- InPdAu₂ (P4/mmm), ε_biax = -3% in the (001) plane, all other strains zero: DFT (PBEsol) calculated VBM–CBM gap 0.00 eV
- GaB₃P₄ (P4̄3m): HSE06@PBE calculated VBM–CBM gap 1.12 eV
- alpha-gallia (R3̄c), -0.75% [11̄00] uniaxial strain: DFT-LDA calculated VBM–CBM gap 2.80 eV [measured: unstrained Ga2O3 (α, corundum, R-3c): band gap 5.1 eV]
- Li3Co2SbO6 (C2/m): DFT (PBE) calculated VBM–CBM gap 0.00 eV
- InScY₂N₄ (R3m): DFT (PBEsol) calculated VBM–CBM gap 0.78 eV
- Cd₃Se₂Te (Cmc2₁), ε_biax = +2% in the (010) plane, all other strains zero: r2SCAN meta-GGA calculated VBM–CBM gap 0.73 eV
- AlGaSb₂ (P3m1): GW (G₀W₀@PBE) calculated VBM–CBM gap 0.79 eV
- NbW2Mo3 (C2/m), +1.6% biaxial strain in the (010) plane, other dimensions held: DFT (PBEsol) calculated VBM–CBM gap 0.00 eV
- TiZrSr₂O₆ (Amm2), under 6 GPa: r2SCAN meta-GGA calculated VBM–CBM gap 3.15 eV
- MgTiO₃ (magnesium titanium trioxide) (I4/mcm): r2SCAN meta-GGA calculated VBM–CBM gap 2.53 eV [measured: MgTiO3 (geikielite, R-3): band gap 3.7 eV]
- Cd₂SrAs₂ (P3̄m1), at the lattice parameters of SrCu₂As₂: HSE06 hybrid DFT calculated VBM–CBM gap 0.96 eV
- TaVF (Cm), +3% biaxial strain in the (001) plane: DFT (PBEsol) calculated VBM–CBM gap 0.00 eV
- Bi₅SbSe₂Te₇ (P3m1), (0001)-plane biaxial strain: -0.5%: HSE06@PBE calculated VBM–CBM gap 0.36 eV
- InSb₃Se₂Te₄ (Pm), at the lattice parameters of BiSb₃Se₂Te₄: PBE+D3(BJ) calculated VBM–CBM gap 0.00 eV
- GaTe (gallium monotelluride), sheet: DFT (PBE) calculated VBM–CBM gap 1.42 eV
- zinc blende boron monophosphide: rSCAN calculated VBM–CBM gap 1.41 eV [measured: band gap 2.0 eV (300 K)]
- V₂ZrHfS₈ (P2/m): PBE+D3(BJ) calculated VBM–CBM gap 0.00 eV
- In2SeS (P-6m2): PBE+D3 calculated VBM–CBM gap 0.37 eV
- CuAlO₂ (copper(I) aluminate) (P3m1): PBE+U calculated VBM–CBM gap 0.00 eV
- Al₂AsSb (F4̄3m), (001)-plane biaxial strain: -1%: HSE06@PBE calculated VBM–CBM gap 1.14 eV
- InScN₂ (R3̄m), (0001)-plane biaxial strain: +1%: HSE06 hybrid DFT calculated VBM–CBM gap 2.24 eV
- Ge₃SiO₈ (Cc): HSE03 calculated VBM–CBM gap 3.50 eV
- wurtzite gallium monophosphide, ε_biax = +3% in the (0001) plane, all other strains zero: PBE+D2 calculated VBM–CBM gap 0.97 eV [measured: GaP (P63mc): band gap 2.19 eV (nanostructure, film, 10 K, photoluminescence excitation)]
- HfSi₃O₈ (P2), (001)-plane biaxial strain: +1.5%: DFT-LDA calculated VBM–CBM gap 4.45 eV
- M'-YTaO4 (P2/c): DFT-LDA calculated VBM–CBM gap 3.93 eV [measured: optical gap 5.1 eV (at an unstated temperature, from absorption and luminescence, on a powder)]
- ZnTi₄GeC₂ (P6̄m2), (101̄0)-plane biaxial strain: -1%: DFT (PBEsol) calculated VBM–CBM gap 0.00 eV
- Ba2CaTeO6 (Fm-3m), at 3 GPa: PBE0@PBE calculated VBM–CBM gap 6.16 eV
- SnMg₂S₄ (Pnma), -1.2% [010] uniaxial strain: HSE06@PBE calculated VBM–CBM gap 3.08 eV [measured: unstrained SnMg2S4 (orthorhombic, Pnma): band gap 2.05 eV (approximate)]
- TaAgCs₂S₄ (Fddd): HSE06@PBE calculated VBM–CBM gap 3.70 eV
- InTe (indium(II) telluride) (R3m): HSE06@PBE calculated VBM–CBM gap 0.65 eV [measured: InTe (I4/mcm): band gap 0.22 eV (polycrystal, optical absorption)]
- SnSi2O6 (C2), -2.4% biaxial strain in the (100) plane: HSE06@PBE calculated VBM–CBM gap 5.20 eV
- TiZrSe₄ (P2₁): r2SCANh calculated VBM–CBM gap 0.82 eV